According to LDA+SOC, HfTiS4 in P-3m1 (+3.6% biaxial strain in the (0001) plane, other dimensions held) has a computed Eg of 0.25 eV. At the r2SCAN level, InGa3Al2N6 in Pmm2 shows a computed Eg of 1.88 eV. At the LDA level, BiInO3 in Pna21 (+1.5% biaxial strain in the (010) plane, other dimensions held) shows a computed Eg of 2.79 eV. According to optPBE-vdW, Fe3PbSn2 in P6/mmm (remark: not the ground state) has a computed Eg of 0.00 eV. According to LDA, Zr3Co4Zn in R-3m has a computed Eg of 0.00 eV. At the HSE06 level, LaScSbTe in R3m shows a computed Eg of 0.00 eV. According to HSE06, Si2CGe in Pmn21 (+2.4% uniaxial strain along [010], other dimensions held) has a computed Eg of 0.00 eV. At the PBEsol level, Zn3Hg3Se5Te in P3m1 shows a computed Eg of 0.00 eV. According to r2SCAN, MgLaCu2 in R-3m has a computed Eg of 0.00 eV. At the HSE06 level, ScGa2Al2N5 in R3m (-0.5% biaxial strain in the (0001) plane) shows a computed Eg of 3.83 eV. According to HSE06, Pd2ZnAl in P4/mmm has a computed Eg of 0.00 eV. According to PBE0, anatase-type SnO2 in I41/amd has a computed Eg of 4.20 eV. In experiments on SnO2 (phase not stated), the band gap is 3.5 eV (before swift heavy ion irradiation). According to r²SCAN+D3(BJ), AuInTe2 in I-42d (on the lattice of AgInTe2) has a computed Eg of 0.00 eV. At the r²SCAN0 level, Lu2S2Te in Immm shows a computed Eg of 3.48 eV. According to HSE06+D3, Au2N2C2SO in Pm has a computed Eg of 2.96 eV. At the GW (G0W0 from r²SCAN) level, Ba2AgO2F in R-3m shows a computed Eg of 4.06 eV. At the vdW-DF-cx level, BeHg3S2Se2 in Fmm2 (+2% biaxial strain in the (001) plane, other dimensions held) (remark: doubtful: the gap is so narrow that the bands may be crossed or inverted) shows a computed Eg of 0.12 eV. According to PBEsol, LaSeF in P63mc has a computed Eg of 2.51 eV. As measured, LaSeF (P4/nmm) has a band gap of 2.2 eV. According to mBJ, PtTeO4 in I-4 has a computed Eg of 1.25 eV. At the rSCAN level, Mg2PtCu in I4/mmm (on the lattice of Mg2PtPd) shows a computed Eg of 0.00 eV. According to DD-r²SCANH, BaSbAsO6 in P312 (at 4 GPa) has a computed Eg of 6.87 eV. At the HSEsol level, Sc3AlN4 in I4/mmm (-0.5% biaxial strain in the (001) plane) shows a computed Eg of 1.31 eV. At the HISS+SOC level, WPtCu in P4/nmm (+2% biaxial strain in the (110) plane) shows a computed Eg of 0.00 eV. At the HSE06 level, MoInO4 in Cmmm shows a computed Eg of 1.95 eV.